{"formula": "Al3B5N8", "sg": "#156", "xc": "r2SCAN", "average DOS within approximately ±0.4 eV of the Fermi level [states/eV per atom]": 0.155}
{"formula": "Mo2Se3Te", "sg": "#25", "case": "-2.25% biaxial strain parallel to (010)", "xc": "PBE+D3(BJ)", "remark": "doubtful", "electron effective mass [m_0]": 0.68}
{"formula": "HfZrSi2Se8", "sg": "#21", "xc": "r2SCAN", "electron effective mass [m_0]": 0.51}
{"formula": "La5Ni6Cd11", "sg": "#65", "xc": "PBE", "largest atomic spin magnetic moment [μB]": 0.000}
{"formula": "TaNb2VO10", "sg": "#6", "xc": "RPBE", "calculated band gap [eV]": 1.48}
{"formula": "InAlN2", "sg": "P3m1", "case": "at 20 GPa", "xc": "PBE+D3(BJ)", "mean atomic volume [Å^3/atom]": 11.7}
{"formula": "Mn3AgZn4", "sg": "#65", "case": "keeping the Mn3CuZn4 lattice", "xc": "PBEsol", "net magnetic moment μ [μB per atom]": 1.03}
{"formula": "Ga3SbS4", "sg": "I4/mmm", "case": "-3% biaxial strain in the (001) plane", "xc": "r2SCAN", "remark": "doubtful", "average DOS within approximately ±0.2 eV of the Fermi level [states/eV per atom]": 0.396}
{"formula": "ZrNbCN", "sg": "#160", "xc": "LAK", "mean atomic volume [Å^3/atom]": 12.2}
{"formula": "In2NiSn", "sg": "#156", "xc": "PBE", "theoretical density [g/cm³]": 7.393, "mean NN distance [Å]": 2.822, "cell length a [Å]": 3.393, "c-axis length [Å]": 9.168, "average distance from the Ni site to its 6 nearest neighbors [Å]": 2.647}
{"formula": "Fe5CdO8", "sg": "#216", "xc": "PBE", "formation energy per atom [eV per atom]": -1.16}
{"formula": "scandium tantalate (ScTaO4)", "sg": "#30", "xc": "HSE06", "calculated band gap [eV]": 5.23}
{"formula": "rock salt lithium bromide", "xc": "MACE-MPA-0 (machine-learned potential)", "mean atomic volume [Å^3/atom]": 21.1, "observed": "volume 20.81 Å³/atom (diffraction)"}
{"formula": "L12 TiPd3", "xc": "WC", "Poisson's ratio ν_H in the Hill approximation": 0.292, "longitudinal wave speed c_L in a polycrystal [km s⁻¹]": 5.723, "transverse wave speed c_T in a polycrystalline solid [km s⁻¹]": 3.104, "elastic-constant Debye temperature T_D [K]": 422.1}
{"formula": "Tl6GaSb", "sg": "#187", "xc": "r2SCAN+SOC", "average DOS within approximately ±0.2 eV of the Fermi level [states/eV per atom]": 0.447}
{"formula": "monoclinic hafnium oxide", "xc": "LDA", "remark": "doubtful", "direction-averaged hole mass m_h (harmonic mean) [m_0]": 2.529}
{"formula": "ScTaV2Re2", "sg": "#44", "xc": "rSCAN", "average DOS within approximately ±0.2 eV of the Fermi level [states/eV per atom]": 0.389}
{"formula": "zinc silicon nitride (ZnSiN2)", "sg": "#166", "xc": "r2SCAN", "direction-averaged hole mass m_h (harmonic mean) [m_0]": 0.669}
{"formula": "SnSi6C7", "sg": "#119", "case": "+1% biaxial strain parallel to (001)", "xc": "PBE", "calculated direct gap E_g,dir [eV]": 1.068}
{"formula": "CaMg2Bi2", "sg": "#164", "xc": "PET-OMAD-S+D3(BJ) (machine-learned potential)", "mean atomic volume [Å^3/atom]": 27.9, "observed": "volume 29.76 Å³/atom (diffraction)"}
{"formula": "VNbCO", "sg": "#160", "xc": "LDA", "calculated band gap [eV]": 0.00}
{"formula": "La2TiGaO6", "sg": "#148", "xc": "PBE", "largest atomic spin magnetic moment [μB]": 0.901}
{"formula": "IrNiGe", "sg": "#38", "xc": "PBE", "calculated band gap [eV]": 0.00}
{"formula": "Mo3ReS4Se4", "sg": "P3m1", "case": "+1% biaxial strain in the (0001) plane", "xc": "r2SCAN+rVV10", "calculated band gap [eV]": 0.00}